hcp Pd | EAM (force field) | V/N: 14.8 Å3/atom; vs observed: Pd (Fm-3m): volume 14.71 Å³/atom (diffraction)
AlScN$_2$ [R-3m], with the lattice vectors of InAlN$_2$ | GGA-PBEsol | bulk modulus B$_0$: 175 GPa
VNb$_3$O$_8$ [Cmmm] | HSEsol | calculated bandgap: 0.00 eV
GeBi4Te7 [P-3m1], +1% biaxial strain in the (0001) plane | rev-vdW-DF2 | V/N: 33.6 Å3/atom
AlGaN$_2$ [Pmn2$_1$] | PBE0@PBE | calculated bandgap: 4.94 eV
GeSi$_7$ [P-4m2] | GFN1-xTB (tight binding) | calculated bandgap: 0.36 eV
ZnCd$_2$MgS$_4$ [Pm], biaxially strained by -1.2% in the (001) plane | GGA-PBEsol | lowest optical phonon frequency at Γ (imaginary shown as negative): 38.99 cm^-1 | average high-frequency dielectric constant: 5.567 | n$_{avg}$ (long-wavelength limit, mean over directions): 2.359
Zn$_2$Cd$_2$Se$_2$TeS [P3m1] | GGA-PBEsol | V/N: 25.7 Å3/atom
ReSTe [R3m] | r2SCAN+rVV10 | D(E) averaged from about 0.2 eV below to about 0.2 eV above E$_F$: 0.724 states/eV per atom | Fermi velocity averaged over the Fermi surface: 3.321 10⁵ m/s
AlGaSb$_2$ [P-4m2], at a pressure of 4 GPa | revPBE+D3(BJ) | V/N: 26.7 Å3/atom
Ge$_7$C [P-43m], biaxially strained by -1.5% in the (001) plane | GFN1-xTB (tight binding) | V/N: 20.9 Å3/atom
tetragonal K2SnCl6 [P4/mnc], -1.5% uniaxial strain along [001] | GGA-PBE (remark: doubtful) | hole effective mass m$_h$* harmonically averaged over directions: 1.786 m_0